When Ti₂Nb₂NiCu₃ in Pmm2, #25 is calculated with DFT (r2SCAN), the volume is 14.4 Å³/atom.
When FePt₂Ni₆ in C2/m, #12 is calculated with PET-OMat-S (machine-learned potential), the volume is 12.1 Å³/atom.
We ran PET-OMat-S (machine-learned potential) on ScMn₂Al₅ in I4/mmm, #139 and found that its volume is 15.3 Å³/atom.
We ran PET-OMAD-S (machine-learned potential) on Ir₃Rh₃TiAl in Fmmm, #69 and found that its volume is 13.8 Å³/atom.
We ran PET-OMat-S (machine-learned potential) on CaTl3 in Pm-3m and found that its volume is 29.2 Å³/atom. As measured, it has a volume of 27.54 Å³/atom (diffraction).
We ran EAM (force field) on Ag₂AuCu₅ in Cmmm, #65 (remark: doubtful: it relaxed to a cell whose proportions differ from the given one's by over 8%) and found that its volume is 14.1 Å³/atom.
We ran hybrid DFT (HSE06) on Cs2PbCl2Br2 in I4/mmm and found that its volume is 42.1 Å³/atom.
We ran DFT (PBEsol) on AgCdInS3 in Cm and found that its volume is 24.2 Å³/atom.
We ran DFT (PBEsol) on TiAl₇O₁₂ in P1, #1 and found that its volume is 8.6 Å³/atom.
We ran PBEsol+D3 on Ca₂SCl₂ in P3̄m1, #164 and found that its volume is 24.2 Å³/atom.
When Ti2V2Mn in I4/mmm is calculated with MACE-MPA-0 (machine-learned potential), the volume is 14.0 Å³/atom.
We ran HISS on HfZr₅AlAs₂ in Amm2, #38 and found that its volume is 20.0 Å³/atom.
When YCr₆Ge₆ in P6/mmm, #191 is calculated with MACE-MPA-0 (machine-learned potential), the volume is 14.5 Å³/atom.
When NbMoW₂ in Imm2, #44 is calculated with MACE-MPA-0 (machine-learned potential), the volume is 16.4 Å³/atom.
We ran DFT (PBEsol) on BaAlGa₃O₇ in P6₃, #173 and found that its volume is 12.4 Å³/atom.
We ran SevenNet-0 (machine-learned potential) on PbSO in P2₁3, #198 and found that its volume is 18.5 Å³/atom.
When Na₄LiSbO₅ in Cm, #8 is calculated with N12, the volume is 12.6 Å³/atom.
We ran MACE-MPA-0 (machine-learned potential) on ScZr₃Ru₄ in R3̄m, #166 and found that its volume is 17.3 Å³/atom.
We ran MACE-MPA-0+D3(BJ) (machine-learned potential) on CuAg3Hg2Si2Se4Te4 in C2 and found that its volume is 27.3 Å³/atom.
We ran DFT (PBEsol) on PdZn₃ in Pm3̄m, #221 and found that its volume is 13.7 Å³/atom.
When LiZrRhSn in F4̄3m, #216 is calculated with DFT (PBEsol), the volume is 16.4 Å³/atom.
When ordered FeSi₀.₇₅Ge₀.₂₅ in Im3̄m, #229 is calculated with SCAN, the volume is 10.4 Å³/atom.
We ran DFT-LDA on Ru₂Rh₃Pt₂ in C2/m, #12 and found that its volume is 13.6 Å³/atom.
When Sc₆Zn₆Sn₂Si in C2/m, #12 is calculated with DFT-LDA, the volume is 17.3 Å³/atom.
We ran r2SCAN+rVV10 on MnNiN₂ in I4̄2d, #122 and found that its volume is 9.6 Å³/atom.
We ran DFT (PBEsol) on PtAg3 in C2/m and found that its volume is 16.1 Å³/atom.
We ran r2SCAN+D3(BJ) on LiCN₄H₂O in P1̄, #2 and found that its volume is 9.8 Å³/atom.
When Ag₂ZnSi₂ in C2/m, #12 is calculated with DFT (r2SCAN), the volume is 17.9 Å³/atom.
When CdSn₄Te₅ in I4, #79 is calculated with PET-OMAD-S (machine-learned potential), the volume is 30.1 Å³/atom.
We ran SevenNet-0 (machine-learned potential) on Sr₂Cu₃O₅ in Cmmm, #65 and found that its volume is 13.6 Å³/atom.
When Cr₂AgS₄ in C2/m, #12 is calculated with DFT (r2SCAN), the volume is 18.4 Å³/atom.
When Y₂Pd₅Si₂ in P4/mmm, #123 is calculated with r2SCAN+SOC, the volume is 17.0 Å³/atom.